PtTe (R-3m)
functional: vdW-DF2
atomic volume: 27.0 Å3/atom
lab value: volume = 22.65 Å³/atom (diffraction)

CsTi3Bi5 (P6/mmm)
functional: PBE+D3, Reuss's bound, as under hydrostatic pressure
B0: 26 GPa

rock-salt HfN (Fm-3m)
functional: revPBE+D3
longitudinal sound velocity: 5.97 km s⁻¹
transverse sound speed cT: 3.43 km s⁻¹
characteristic Debye temperature Θ: 495 K
lab value: Debye temperature = 421 K (B1, calorimetric, computed per mole of metal atoms, not per mole of all atoms, low-temperature specific heat)

SrCd2Sb2 (P-3m1)
functional: PBE+D3
lattice parameter a: 4.716 Å
lattice parameter c: 7.731 Å
lab value: a = 4.709, c = 7.822 Å (diffraction)

Fe2MnGa (Fm-3m)
functional: AM05
atomic volume: 11.0 Å3/atom

LaB6 (Pm-3m)
functional: revTPSS
formation enthalpy: -0.59 eV per atom
lab value: formation enthalpy = -400 kJ/mol (cubic hexaboride)

Ca12Al14O33 (I-4)
functional: PBE+D3
lattice parameter a: 12.027 Å
lattice parameter c: 11.930 Å

W18O49 (P2/m)
functional: r2SCAN+D4
lattice parameter a: 14.030 Å
b lattice parameter: 3.781 Å
lattice parameter c: 17.696 Å
lattice angle β: 110.65 °
lab value: a = 18.318, b = 3.783, c = 14.028 Å (diffraction structure refinement, on the paper's own axes)

NaInO2 (R-3m), on the r2SCAN structure
functional: CAM-B3LYP
calculated VBM–CBM gap: 6.58 eV
lab value: band gap = 3.9 eV (powder)

BaMnO3 (P63mc)
functional: r2SCANh
atomic volume: 13.6 Å3/atom
lab value: BaMnO3 (P63/mmc): volume = 13.54 Å³/atom (diffraction)

MnPSe3 (R-3)
functional: DFT-LDA
m_spin(Mn): 1.74 μ_B
lab value: ordered moment = 4.74 μB (for Mn, 4.2 K, neutron powder diffraction)

Ni3TeO6 (R3)
functional: HSEsol
characteristic Debye temperature Θ: 577 K

CuHg(SeO3)2 (P21/c)
functional: HSE06 hybrid DFT
atomic volume: 15.5 Å3/atom
lab value: volume = 14.51 Å³/atom (293 K, diffraction)

La2MgTiO6 (P21/c)
functional: RPBE
calculated VBM–CBM gap: 3.21 eV

K3SmGa3B12S12I (P6322)
functional: HSE06, corrected for spin-orbit coupling
remark: 4f levels left out
calculated VBM–CBM gap: 3.41 eV
lab value: optical gap = 2.35 eV (diffuse reflectance)

AgNbO3 (Pbcm)
functional: SCAN
calculated VBM–CBM gap: 2.08 eV
lab value: optical gap = 2.8 eV (roughly, at an unstated temperature, by optical absorption, on a polycrystal)

IrSe2 (Pnma), on the r2SCAN structure
functional: CAM-B3LYP
calculated VBM–CBM gap: 3.15 eV
lab value: optical gap = 1.0 eV (orthorhombic, polycrystal, p-type, approximate value)

pyrite-type MnSe2 (Pa-3)
functional: PBE0
calculated direct gap Eg^dir: 2.68 eV

CdI2-type CoBr2
functional: revPBE
remark: it relaxed far from the starting structure
εs: 6.5

beta-BeI2
functional: r2SCAN meta-GGA
atomic volume: 35.7 Å3/atom
lab value: volume = 33.01 Å³/atom (diffraction)

FeSi-type RuGe
functional: r2SCAN+D3
atomic volume: 14.1 Å3/atom

antifluorite Na2S (Fm-3m)
functional: OFR2
atomic volume: 22.5 Å3/atom
lab value: volume = 23.39 Å³/atom (diffraction)

powellite (CaMoO4)
functional: PBE0
B0: 78 GPa
lab value: bulk modulus = 80.5 GPa (single crystal, 298 K, Reuss value from single-crystal elastic constants)

YAuGe (P63mc)
functional: r2SCAN+D3
atomic volume: 20.6 Å3/atom
lab value: volume = 20.52 Å³/atom (diffraction)

MoBr3 (Pmmn)
functional: MS2
formation enthalpy: -0.66 eV per atom
lab value: MoBr3 (phase not stated): formation enthalpy = -284 kJ/mol (298 K)

In4Te3 (Pnnm)
functional: rev-vdW-DF2
calculated VBM–CBM gap: 0.09 eV
lab value: band gap = 0.46 eV

half-Heusler MnIrSn
functional: r2SCAN meta-GGA
atomic volume: 19.3 Å3/atom
lab value: volume = 19.69 Å³/atom (diffraction)

chalcopyrite ZnSnAs2
functional: BLYP
calculated VBM–CBM gap: 0.00 eV
lab value: band gap = 0.73 eV (chalcopyrite, 300 K)

Li2GeO3 (Cmc21)
functional: revPBE+D3
remark: without LO-TO splitting
highest phonon wavenumber at q = 0 (without LO–TO splitting): 784 cm⁻¹

Ca3Al2Si3O12 (Ia-3d)
functional: r2SCAN0
clamped-ion dielectric permittivity ε(∞): 2.88

almandine (Fe3Al2Si3O12)
functional: revPBE+D3
remark: D3 may have made this false
formation enthalpy: -2.24 eV per atom
lab value: formation enthalpy = -5261.3 kJ/mol (almandine, 298 K)

PrPt2 (Fd-3m)
functional: r2SCAN+rVV10
lattice parameter a: 7.756 Å
lab value: a = 7.709 Å